orthorhombic La2SbSe in Imma by DFT-PBEsol -> volume 31 Å^3/atom
TaSTe in F-43m by hybrid DFT (HSE06) -> volume 25 Å^3/atom
rhombohedral In3GaN4 in R-3m, under 2.5 GPa pressure by GFN1-xTB (tight binding) -> volume 13 Å^3/atom
tetragonal CrCoPt2 in P4/mmm by HSE12s (remark: doubtful: the cell isn't fully relaxed) -> volume 14 Å^3/atom; vs measured: volume = 13.66 Å³/atom (diffraction)
trigonal SbSe2 in P-3m1 by r²SCAN+D3(BJ) -> volume 26 Å^3/atom
MgSiO3 post-perovskite in Cmcm, under 1.5 GPa pressure by hybrid DFT (HSE06) -> volume 8 Å^3/atom; vs measured: MgSiO3 (Pbca) at ambient pressure: volume = 10.42 Å³/atom (diffraction)
orthorhombic Sc7Ni2Te2 in Imm2, -3% uniaxial strain parallel to [100] by SevenNet-l3i5 (machine-learned potential) -> volume 21 Å^3/atom
Ag6SbPTe6 in R3m by MACE-MPA-0 (machine-learned potential) -> volume 29 Å^3/atom
tetragonal ZnLa2C2 in I4/mmm by OFR2 -> volume 19 Å^3/atom
rhombohedral Ag2TeCl6 in R-3 by r²SCAN+D3(BJ) -> volume 25 Å^3/atom
orthorhombic Zr2I5Br in Amm2 by PET-OMat-S+D3(BJ) (machine-learned potential) -> volume 36 Å^3/atom
monoclinic Cd3HgZn6S10 in Pm by hybrid DFT (HSE06) -> volume 22 Å^3/atom
monoclinic Ta16AlGa in C2/m, under 2.5 GPa pressure by DFT-PBEsol -> volume 17 Å^3/atom
tetragonal MgPt4PdSb in P4/mmm, +1.5% (001) biaxial strain by DFT-PBEsol -> volume 17 Å^3/atom
orthorhombic Co2Ge in Pnma, +1.6% uniaxial strain parallel to [010] by PET-OMat-S (machine-learned potential) -> volume 12 Å^3/atom
hexagonal SrPdSb in P63/mmc by DFT-PBEsol -> volume 26 Å^3/atom